ZrNAt (Pmmn)
functional: PET-MAD-S 1.6+D3(BJ) (machine-learned potential)
cell volume per atom: 25 Å³/atom

NdCuO₃ (Pm3̄m)
functional: DFT-PBEsol
E_f: -2.0 eV atom⁻¹

MoCu₂ (I4/mmm)
functional: optB88-vdW
density of states within about 0.2 eV of the Fermi energy: 0.670 states/eV per atom
mean Fermi velocity ⟨vF⟩: 5.124 10⁵ m/s

pyrite-type platinum pernitride, +0.8% biaxial strain in the (001) plane
functional: hybrid DFT (HSE06)
density ρ: 13.35 g/cm3
mean distance to the closest neighbouring atom: 1.633 Å
shortest Pt–neighbor distance in the first coordination shell: 2.066 Å
maximum first-shell Pt–neighbour separation r_max: 2.081 Å
strain perpendicular to the (001) plane: -0.186 %

Ta₂Nb₄As₃Sb₃ (Cm)
functional: PET-OMAD-S (machine-learned potential)
bulk modulus: 150 GPa

C₂HCl₅ (Pnma), at 0.5 GPa
functional: DFT (LDA)
electron effective mass: 2.18 m0

W₆Ru₇ (R3̄m)
functional: DFT (r2SCAN)
remark: without LO-TO splitting
top zone-centre optical mode: 321 1/cm

LuClAt₂ (R3m)
functional: rev-vdW-DF2
cell volume per atom: 35 Å³/atom

InGa₃PNSb₂ (Pmm2)
functional: DFT-PBEsol
calculated band gap Eg: 0.0 eV

Ag₂PbSiO₄ (I4̄), at 8 GPa
functional: PBE0
calculated Eg (direct): 3.330 eV

C₄H₃RuO₄P (Cc)
functional: rev-vdW-DF2
remark: doubtful
electron effective mass: 4.93 m0

Al₂MoC₂ (P6̄m2)
functional: PET-OMAD-S (machine-learned potential)
remark: without LO-TO splitting
top zone-centre optical mode: 660 1/cm

Zr3Se5Te (R3)
functional: HSE06+D3(BJ)
calculated band gap Eg: 0.8 eV

BaRhPb₃ (I4mm)
functional: DFT (r2SCAN)
elastic tensor component C33: 84.65 GPa
elastic tensor component C44: 17.83 GPa
Poisson's ratio νH in the Hill approximation: 0.326
longitudinal wave speed cL in a polycrystal: 2.965 km s⁻¹
transverse sound velocity vt of the polycrystalline aggregate: 1.508 km s⁻¹
Debye temperature (elastic): 163.3 K

ZrScTi₂V₂Ru₂ (P4̄m2)
functional: DFT-PBEsol
density of states within about 0.4 eV of the Fermi energy: 0.987 states/eV per atom
max. atomic spin moment ms: 2.004 μB

Mn₅Ga₂Al (I4/mmm)
functional: DFT-PBEsol
remark: not the ground state
elastic tensor component C44: 132.9 GPa
Poisson's ratio νH in the Hill approximation: 0.311
longitudinal wave speed cL in a polycrystal: 5.973 km s⁻¹
transverse sound velocity vt of the polycrystalline aggregate: 3.127 km s⁻¹
Debye temperature (elastic): 452.7 K

CsClF₂ (P6₃/mmc)
functional: r²SCAN+D3(BJ)
remark: doubtful: it includes the strain energy of another functional's geometry
E_f: -1.8 eV atom⁻¹

TiRuAl₃ (P3m1)
functional: SevenNet-l3i5 (machine-learned potential)
cell volume per atom: 17 Å³/atom

Cu₂CdSnSeTe₃ (P1)
functional: DFT-PBEsol
cell volume per atom: 28 Å³/atom

InSbTe₃ (Cm)
functional: r²SCAN+D3(BJ)
cell volume per atom: 32 Å³/atom

IrCoGe2Si2 (R-3m)
functional: MACE-MPA-0 (machine-learned potential)
E_f: -0.3 eV atom⁻¹

LuV₂ (P6/mmm)
functional: hybrid DFT (HSE06)
E_f: 0.4 eV atom⁻¹

magnesium metagermanate (P2₁/m)
functional: SCAN0
calculated Eg (direct): 6.418 eV
experiment: MgGeO3 (Pbca): optical gap = 5.68 eV (polycrystal, 295 K, diffuse reflectance)

CuS₂C₂O₆H₆ (P1̄)
functional: r²SCAN+D3(BJ)
E_f: -0.8 eV atom⁻¹